Q: What does DFT-PBE give for an isolated sheet of WSTe (remark: doubtful)?
A: The ionization energy is 5.7 eV.

Q: What does PBEsol+D3(BJ) give for the (100) surface of Zn3S2Se [Imm2] (9.6 Å film)?
A: The ionization energy is 6.0 eV.

Q: What does DFT (LDA) give for a film with its surfaces parallel to the (110) planes of potassium sodium hydride KNaH2 (~10 Å thick ({100} of the parent cubic lattice), outermost K replaced by Ag)?
A: The ionization energy is 4.3 eV.

Q: What does DFT-r2SCAN give for the (001) face of rocksalt stannous selenide (9.0 Å thick film)?
A: The ionization energy is 4.2 eV.
When SnSe (orthorhombic (GeS-type, Pnma)) is measured, the ionisation energy is 4.92 eV ((100) face, XPS secondary cut-off).

Q: What does DFT-PBEsol give for the (100) face of scandium sesquioxide (Sc2O3) [C2/m, #12] (16.9 Å thick film)?
A: The ionization energy is 6.6 eV.

Task: estimate the PBE0@PBE result for the (110) surface of AlN [F-43m] (15.5 Å film).
Answer: ionization energy 7.0 eV
Experiment gives AlN (P63mc) an ionisation energy of 9.5 eV (air-exposed epitaxial film, unchanged after sputter and anneal, synchrotron ARUPS).

Q: What does DFT-HSE06 give for a sheet of MgCdCl2Br2 [Cm] (3 layers) (remark: doubtful)?
A: The ionization energy is 8.0 eV.

Task: estimate the DFT-PBE result for the (11-20) face of magnesium germanium nitride (MgGeN2) [R-3m, #166] (8.9 Å thick film).
Answer: ionization energy 4.4 eV

Q: What does HSE06@PBE give for an isolated sheet of diarsenic triselenide (As2Se3) [P21/c, #14] (2-layer-thick film)?
A: The ionization energy is 5.5 eV.

Task: estimate the PBE+D3(BJ) result for an isolated sheet of 1T-stannic selenide (3-layer-thick film).
Answer: ionization energy 5.9 eV

Task: estimate the r²SCAN+rVV10 result for a sheet of Sb2OTe2 [C2/m] (2 layers).
Answer: ionization energy 4.7 eV

Task: estimate the HSE06@PBE result for the (010) face of silicon(IV) oxide (SiO2) [Cc, #9] (13.1 Å thick film).
Answer: ionization energy 7.9 eV
Experimentally, SiO2 (amorphous) has an ionisation energy of 9.4 eV.